- Zn2CoTeO6 (R3, No. 146): r2SCAN+U volume 11 Å³ per atom
- OsPdSb6 (C2/m, No. 12): r2SCAN+rVV10 volume 26 Å³ per atom
- Mg2Ni3Si (R-3m): DFT (r2SCAN) volume 13 Å³ per atom
- BaAl3Sn (I4mm, No. 107): DFT (r2SCAN) volume 25 Å³ per atom
- spinel CoFe2O4 (Fd-3m): r2SCAN+U volume 11 Å³ per atom
- Cu7InP16 (P1, No. 1): DFT (r2SCAN) volume 17 Å³ per atom
- MnPd3 (P4/mmm, No. 123): DFT (r2SCAN) volume 15 Å³ per atom [measured: MnPd3 (I4/mmm): volume = 14.83 Å³/atom (diffraction)]
- Ba4Fe4O11 (Cmmm, No. 65): DFT (r2SCAN) volume 13 Å³ per atom